MACE-MPA-0 (machine-learned potential) run on Cd₅Mg₃ (P3m1, #156), ε_[11̄00] = +1.5%, uniaxial finished: V/N = 22.6 Å3/atom
r2SCAN+D4 run on S₄SeZn₅ (R3m, #160) finished: hole eff. mass (directional harmonic avg.) = 0.430 m0
B3LYP run on wurtzite GaAs (P63mc) finished: calculated bandgap = 1.46 eV [lab value: GaAs (F-43m): band gap = 1.35 eV (direct)]
DFT (LDA) run on Al₃GaSe₆ (Cm, #8) (remark: doubtful: it includes the strain energy of another functional's geometry) finished: formation energy from the elements = -0.73 eV/atom
PBEsol+D3(BJ) run on KBe2BO3Cl2 (R32) finished: hole eff. mass (directional harmonic avg.) = 2.071 m0
DFT-HSE06 run on HfS₃SeSn (P3m1, #156), ε_[11̄00] = +1.2%, uniaxial finished: calculated smallest direct gap = 2.222 eV
GLLB-SC run on MgPbS₂ (R3m, #160) finished: calculated bandgap = 2.69 eV
revPBE run on Ge₂SSe₃Sn₂ (Pm, #6), +3% biaxial (001) strain at constant perpendicular cell length finished: calculated smallest direct gap = 1.179 eV
PBE+D3(BJ) run on AlCl₃ (C2/m, #12), +2.4% biaxial (001) strain at constant perpendicular cell length finished: calculated smallest direct gap = 5.172 eV
PET-OMat-S (machine-learned potential) run on GaIn₄P₂Sb₃ (R3m, #160), ε_[0001] = +1.6%, uniaxial finished: V/N = 31.3 Å3/atom
DFT-PBEsol run on As₃Ga₃H₂, freestanding sheet (remark: doubtful) finished: E_vac − E_CBM = 2.93 eV
DFT-PBEsol run on BiK₂NbO₆ (Fm3̄m, #225) finished: formation energy from the elements = -1.86 eV/atom
PBE+D3(BJ) run on BiTe (P-3m1) finished: V/N = 33.7 Å3/atom [lab value: volume = 33.94 Å³/atom (diffraction)]
DFT-HSE06 run on MgS₃TeZn₃ (P3m1, #156) finished: calculated smallest direct gap = 1.364 eV
DFT-r2SCAN run on BaNiO₆SrW (F4̄3m, #216), ε_[001] = -0.8%, uniaxial finished: V/N = 12.7 Å3/atom
EAM (force field) run on AgAl (R-3m) (remark: doubtful: it relaxed to a cell whose proportions differ from the given one's by over 8%) finished: V/N = 16.6 Å3/atom